Simulation summary

[r2SCAN+D3(BJ)] H2TeNF5 (P21, no. 4), pressure: 1.5 GPa: calculated band-gap energy = 2.94 eV
[rev-vdW-DF2] HfSe3 (P21/m, no. 11), -1% (001) biaxial strain: calculated band-gap energy = 0.00 eV; vs expt.: unstrained HfSe3 (ZrSe3 type, P21/m): optical gap = 1.02 eV (diffuse reflectance spectroscopy)
[DFT-PBEsol] K5AuAs2 (R-3m, no. 166): volume per atom = 31.3 Å3/atom; vs expt.: K5AuAs2 (P63/mmc): volume = 34.15 Å³/atom (diffraction)
[MS2] NiAs-type ScTe (P63/mmc, no. 194), under uniaxial strain of -2.4% in the [11-20] direction, other dimensions fixed: electronic density of states near the Fermi level (within about 0.2 eV) = 0.741 states/eV per atom, strain energy = 5.329 meV/atom, uniaxial stress (tension positive) = -2.385 GPa